DFT-HSE06 predicts that cubic AsCuMg (F-43m, No. 216) has a calculated minimum direct energy gap of 0.14 eV.
DFT-HSE06 gives monoclinic ClF6NO2 (Cm, No. 8) a calculated minimum direct energy gap of 5.35 eV.
r²SCAN+rVV10 predicts that monoclinic BiBrO2Ra (C2/m, No. 12) has a calculated minimum direct energy gap of 4.05 eV.
DFT-HSE06 gives Cs2TlScI6 (Fm-3m) a calculated minimum direct energy gap of 3.44 eV.
DFT-HSE06 predicts that PbZn(BO3)Br (P3) has a calculated minimum direct energy gap of 5.17 eV.
DFT-HSE06 gives trigonal LaO9Pa3 (P3m1, No. 156) a calculated minimum direct energy gap of 4.16 eV.
r²SCAN+rVV10 predicts that YAl3C3 (P63/mmc) has a calculated minimum direct energy gap of 1.21 eV.
DFT-HSE06 gives tetragonal InPS4 (I-4, No. 82) a calculated minimum direct energy gap of 3.50 eV. Experimentally, it has a band gap of 3.44 eV.
DFT-HSE06 predicts that monoclinic BaCoH6Li (Cm, No. 8) has a calculated minimum direct energy gap of 4.36 eV.
DFT-HSE06 gives K2LiTlF6 (Fm-3m) a calculated minimum direct energy gap of 5.55 eV.
DFT-HSE06 gives tetragonal potassium tetrabromopalladate (P4/mmm, No. 123) a calculated minimum direct energy gap of 2.59 eV. Experimentally, K2PdBr4 (P4/mmm) has an optical gap of 1.82 eV (single crystal, 8 K, optical absorption).
DFT-HSE06 predicts that tetragonal CsLuO2 (I-42d, No. 122) has a calculated minimum direct energy gap of 4.53 eV.